First-principles data

compound	symmetry	system	theory	remark	b-axis lattice constant [Å]	experimental value
C7H10NO5P	P-1	at 2 GPa	r2SCAN+D3(BJ)	doubtful: two programs disagree under rVV10	9.306	C7H10NO5P (P-1): a = 4.876, b = 9.46, c = 10.08 Å (single crystal, 100 K, single-crystal X-ray diffraction, on the paper's own axes)